Sc₂AlN₃ (space group P3̄m1) by PBEsol => V/N 10.2 Å^3/atom
HfMoVC₂ (space group R3m) by PBEsol => electron-phonon resistivity at 300 K 22.3 uOhm cm
ZrNi₂Al (space group Fm3̄m) by PET-OMAD-S (machine-learned potential) => V/N 13.9 Å^3/atom
wurtzite CdTe (space group P63mc) by rSCAN (remark: doubtful: it includes the strain energy of another functional's geometry) => ΔE relative to the ZB phase 3.23 meV per atom
TaNbC (space group P3m1) by PET-OMAD-S (machine-learned potential) => elastic modulus C44 65.85 GPa, polycrystalline Poisson's ratio ν (Hill average) 0.314, longitudinal wave speed cL in a polycrystal 5.337 km/s, speed of sound (shear waves, polycrystal) 2.779 km/s, θD^el 386.8 K
Mg3In (space group P63/mmc) by LDA => DOS near EF (about ±0.4 eV) 0.413 states/eV per atom
quartz (silicon dioxide) (space group P3₁21), -1% biaxial strain in the (0001) plane by PBE+D3(BJ) (remark: doubtful) => directional harmonic mean hole mass ⟨1/mh*⟩⁻¹ 3.322 m_e
zinc-blende beryllium selenide (space group F4̄3m) by PBEsol => V/N 16.9 Å^3/atom
gamma-CuTi-type TiAg, -1.5% biaxial strain in the (001) plane by PBE+rVV10L => V/N 17.0 Å^3/atom; vs lab value: unstrained TiAg (P4/mmm): volume 17.17 Å³/atom (diffraction)
half-Heusler niobium iron antimonide, at 3 GPa by PBEsol => calculated smallest valence-to-conduction band gap at the same k-point 1.265 eV
SrGaGeH (space group P3m1), +0.5% biaxial strain in the (0001) plane by HSE06@PBE (remark: doubtful: the step to a band edge, which was taken from another method's bands, may not hold here) => calculated band gap 0.97 eV
hcp Mg (space group P63/mmc), at 6 GPa by PET-OMAD-S (machine-learned potential) => V/N 19.7 Å^3/atom; vs lab value: Mg (P63/mmc) at ambient pressure: volume 23.79 Å³/atom (diffraction)